With vdW-DF3-opt2, we obtain for intermetallic ZrAg5 in Cmmm a volume of 18 Å³/atom. With MACE-MPA-0 (machine-learned potential), we obtain for BaMgO2 in P4/nmm a volume of 16 Å³/atom. With BEEF-vdW, we obtain for In2S3Si2Te3 in Cm a volume of 29 Å³/atom. When HfPt3 (P63/mmc) is measured, the volume is 15.83 Å³/atom (diffraction). Calculations on Cu3Au-type HfPt3 with optB86b-vdW yield a volume of 16 Å³/atom.